Calculated properties

compound  space group  system  theory  remark  result  experiment
Y4As3Bi  Cmmm  -  PBEsol  -  formation enthalpy -1.40 eV/atom  -
M'-YTaO4  P2/c  -  r2SCAN  -  atomic volume 12.3 A^3/atom  volume = 12.22 Å³/atom (diffraction)
CdO  F-43m  -  PBEsol  -  arithmetic mean of the Voigt and Reuss shear moduli 15.79 GPa; E_Hill 45.11 GPa; relative energy vs. the wurtzite polymorph 11.77 meV atom⁻¹; Poisson's ratio (Hill) 0.428  -
NaLiNb2Te4  P-3m1  on the lattice of NaLiNb2Se4  PBEsol  -  mean nearest-neighbor separation 2.657 Å; mean distance between the tellurium site and the 6 closest atoms 2.690 Å  -
Ni2AgCuAl6  No. 156  -  rMS-RPBEl  doubtful: it includes the strain energy of another functional's geometry  formation enthalpy -0.37 eV/atom  -
Fe3CoPd2  C2/m  -  EAM (force field)  -  bulk modulus 165 GPa  -
TiIrRhIn  No. 119  -  PBEsol  -  formation enthalpy -0.64 eV/atom  -
YTi2Co3  No. 123  -  MACE-MPA-0 (machine-learned potential)  without LO-TO splitting  highest optical phonon frequency at Γ 273 cm⁻¹  -
PbSrSc4O8  No. 162  -  SCAN+rVV10  -  formation enthalpy -3.15 eV/atom  -
CsLiWO4 (caesium lithium tungstate)  No. 82  -  PBE0  -  computed lowest direct band-gap energy E_dir 7.021 eV  -
L12 CrPt3  -  -1.5% biaxial strain in the (110) plane  PBEsol+DMFT  -  computed E_gap 0.00 eV  -
NiCoPd3Al  No. 187  -  LDA+SOC  -  electronic density of states near the Fermi level (within about 0.2 eV) 1.156 states/eV per atom; largest local spin magnetic moment μ_spin 1.802 Bohr magnetons; highest atom-resolved orbital moment mL in absolute value 0.134 Bohr magnetons  -
In4Ta2O11  P-1  -  r2SCAN  -  harmonic mean of the directional hole effective masses 1.810 m_0  -
Cu2ZnSnS4  I-4  +2.4% biaxial strain in the (110) plane  r2SCAN  -  atomic volume 20.4 A^3/atom  unstrained Cu2ZnSnS4 (I-4): volume = 20.02 Å³/atom (293 K, diffraction)
MgAg5  C2/m  -  HISS+SOC  -  computed E_gap 0.00 eV  -
InFeB2O6  No. 148  spins up-up-down  LDA+U  -  largest local spin magnetic moment μ_spin 3.961 Bohr magnetons; energy relative to the FM-initialized state -13.90 meV per Fe atom  -
Ge4SeTe3  No. 6  +0.8% uniaxial strain along [100]  LDA  doubtful: the gap is so narrow that the bands may be inverted  harmonic mean of the directional hole effective masses 0.135 m_0  -
chalcostibite copper antimony disulfide  No. 62  at 1.5 GPa  PBEsol  -  atomic volume 19.6 A^3/atom  CuSbS2 (Pnma) at ambient pressure: volume = 20.69 Å³/atom (diffraction)
VN (vanadium mononitride)  No. 139  -  PBEsol  doubtful: the cell isn't fully relaxed  atomic volume 8.5 A^3/atom  VN (Fm-3m): volume = 8.77 Å³/atom (diffraction)
C14H14N4O4  No. 2  at 0.5 GPa  HSE06+D3  -  computed E_gap 3.14 eV  -
Ir2Cu  No. 10  on the lattice of Co2Cu  PBEsol  -  electronic density of states near the Fermi level (within about 0.2 eV) 0.846 states/eV per atom  -
W2ReS4Se2  No. 8  at 4 GPa  r²SCAN+rVV10  -  electronic density of states near the Fermi level (within about 0.2 eV) 0.449 states/eV per atom  -
C4H20Cl6Ir2O6  No. 2  -3% uniaxial strain along [100]  PET-OMat-S+D3(BJ) (machine-learned potential)  -  atomic volume 10.8 A^3/atom  -
SnPt2Se6  No. 12  +1% uniaxial strain along [010], other dimensions held  r²SCAN+D3(BJ)  -  computed lowest direct band-gap energy E_dir 1.171 eV  -